Compound & Symmetry & System & experiment & Functional & Remark & Result \\
\hline
Cu$_{2}$Se & Pn$\bar{3}$m, #224 & under 1.5 GPa pressure & Cu2Se (α, Fm-3m) at ambient pressure: hole mass = 0.5 m_e & r2SCAN meta-GGA & doubtful & direction-averaged hole mass m$_{h}$ (harmonic mean) 0.717 m0 \\
Cu3Se2Te & P3m1 & - & - & SevenNet-l3i5 (machine-learned potential) & - & cell volume per atom 22 A^3/atom \\
MoReSe4 & P-6m2 & - & - & PBE+D3(BJ) & - & formation energy -0.4 eV per atom \\
cubic PbTiO3 & Pm-3m & started as Pm-3m & PbTiO3 (P4mm): volume = 12.63 Å³/atom (diffraction) & DFT (PBE) & - & cell volume per atom 12 A^3/atom \\
Mo$_{2}$W$_{2}$SeTe$_{7}$ & Pm, #6 & ε$_{biax}$ = +2% in the (001) plane, all other strains zero & - & PBE+D3(BJ) & - & average nearest-neighbor distance 2.704 Å; shortest W–X distance (X in the first shell) 2.529 Å; d$_{max}$ from W to its first coordination shell 2.905 Å \\
Ba2ZrTiO6 & Fm-3m & - & - & r2SCAN meta-GGA & doubtful: it includes the strain energy of another functional's geometry & energy difference ΔE with respect to the P4/mmm phase -17.57 meV atom⁻¹ \\
Ni$_{8}$GeSi$_{7}$ & Pm, #6 & ε$_{biax}$ = +3% in the (100) plane, all other strains zero & - & DFT (PBEsol) & - & density of states within about 0.4 eV of the Fermi energy 0.314 states/eV per atom; E$_{strain}$ 23.95 meV atom⁻¹; mean in-plane stress σ$_{∥}$ (positive = tensile) 9.678 GPa \\
Ta & Im$\bar{3}$m, #229 & +0.8% uniaxial deformation along [110] & unstrained Ta (Im-3m): band gap = 0 eV (a metal, no gap) & DFT (PBE) & - & theoretical band-gap energy 0.0 eV \\
CoAgSn2 & P-3m1 & - & - & MACE-MPA-0 (machine-learned potential) & - & frequency of the lowest Γ-point optical mode (negative values denote imaginary frequencies) 95.46 1/cm \\
LaYNb2O8 & C2 & - & - & optB88-vdW & doubtful: it includes the strain energy of another functional's geometry & formation energy -3.5 eV per atom \\
AlCd$_{4}$Sr$_{5}$ & P4/mmm, #123 & - & - & PBE+rVV10L & - & density of states within about 0.2 eV of the Fermi energy 0.691 states/eV per atom \\
zinc-blende AlSb & - & - & smallest direct gap = 2.38 eV (sphalerite) & HSE06 hybrid DFT & - & theoretical smallest direct gap 2.281 eV \\
Si$_{3}$Ge$_{2}$Sn & Imm2, #44 & - & - & GW (G0W0@PBE) & - & theoretical band-gap energy 0.7 eV \\
YSc2N3 & C2/m & C2/m order with 44% unlike pairs & - & DFT (PBE) & - & mass per unit volume 4.882 g/cc; average nearest-neighbor distance 2.289 Å; length of lattice vector a 17.06 Å; lattice constant b 3.284 Å; length of lattice vector c 5.689 Å; lattice angle β of the conventional cell 109.5 degrees \\
NaBrF & I4/mmm & at 4.5 GPa & - & DFT (PBEsol) & - & theoretical smallest direct gap 0.866 eV \\
ZrPbO$_{3}$ & Amm2, #38 & under 6 GPa pressure & ZrPbO3 (Amm2) at ambient pressure: volume = 14.36 Å³/atom (diffraction) & DFT-LDA & - & cell volume per atom 14 A^3/atom \\
GaAlP2 & P3m1 & -2% uniaxial strain along [11-20] & - & GFN1-xTB (tight binding) & - & E$_{strain}$ 2.924 meV atom⁻¹; uniaxial stress (tension positive) -2.182 GPa \\
AgInCuSn & Pmn21 & +2.4% shear strain between [100] and [010] & - & DFT (PBEsol) & - & density of states within about 0.2 eV of the Fermi energy 0.358 states/eV per atom; E$_{strain}$ 1.165 meV atom⁻¹; tangential stress 0.720 GPa \\
ZrCl$_{4}$ & P2/c, #13 & - & formation enthalpy = -980.5 kJ/mol, or -2.032 eV/atom (single crystal, 298 K) & SevenNet-l3i5+D3(BJ) (machine-learned potential) & - & formation energy -1.9 eV per atom \\
Sc$_{2}$BC$_{2}$ & I4/mmm, #139 & - & - & DFT (PBEsol) & - & density of states within about 0.2 eV of the Fermi energy 0.381 states/eV per atom \\
NbNaCl$_{6}$ & - & nanosheet & - & DFT (PBEsol) & - & m$_{e}$* 1.82 m0 \\
B20 CoSi & - & -2% (001) biaxial strain & - & GFN1-xTB (tight binding) & - & cell volume per atom 11 A^3/atom \\
anti-rutile Ti$_{2}$N & - & +1.5% uniaxial deformation along [100] & - & DFT (PBE) & without LO-TO splitting & ω$_{max}$(Γ) 626 1/cm \\
MnCoSr$_{2}$O$_{5}$ & Ima2, #46 & - & - & PBE+U & - & magnetic moment per atom 0.0 μB per atom \\
BaAgTeF & P4/nmm & - & - & DFT-LDA & - & low-frequency dielectric constant 13 \\
MgO & Fm$\bar{3}$m, #225 & - & volume = 9.34 Å³/atom (296 K, diffraction) & rVV10 & - & cell volume per atom 10 A^3/atom \\
CoTa$_{2}$ & I4/mcm, #140 & - & volume = 15.49 Å³/atom (diffraction) & DFT (PBEsol) & - & cell volume per atom 15 A^3/atom \\
Ti$_{2}$ZrBa$_{3}$O$_{9}$ & P4mm, #99 & +0.5% uniaxial deformation along [001] & - & r2SCAN meta-GGA & - & cell volume per atom 14 A^3/atom \\
beta-Pb$_{3}$P$_{2}$O$_{8}$ & - & - & - & DFT-LDA & - & theoretical band-gap energy 3.0 eV \\
AlGa$_{2}$PAs$_{2}$ & P3m1, #156 & +1% (0001) biaxial strain & - & DFT-LDA & - & theoretical band-gap energy 0.5 eV \\
Ge$_{3}$Hf$_{3}$N$_{8}$ & P$\bar{6}$, #174 & -1% (0001) biaxial strain & - & DFT (PBE) & - & theoretical smallest direct gap 1.495 eV \\
Pd$_{4}$GeSi & P$\bar{6}$, #174 & - & - & MACE-MPA-0 (machine-learned potential) & - & isotropic shear modulus μ (Hill approximation) 49.75 GPa; E$_{Hill}$ 135.4 GPa; elastic stiffness c11 229.5 GPa; elastic stiffness c12 133.4 GPa; elastic stiffness c13 143.0 GPa; elastic stiffness c33 176.5 GPa \\